- alpha-GeTe (R3m): PBE0 cell volume per atom 27.9 Å³ per atom; vs experiment: GeTe (Fm-3m): volume = 27.16 Å³/atom (diffraction)
- B2 IrZr: HSE06 hybrid DFT cell volume per atom 17.7 Å³ per atom; vs experiment: volume = 18.26 Å³/atom (diffraction)
- rhombohedral Bi2Te3 (No. 166): r2SCAN meta-GGA cell volume per atom 37.0 Å³ per atom; vs experiment: volume = 33.95 Å³/atom (diffraction)
- LiAl(PO4)(OH) (P-1): PBE0 cell volume per atom 9.0 Å³ per atom; vs experiment: volume = 8.90 Å³/atom (diffraction)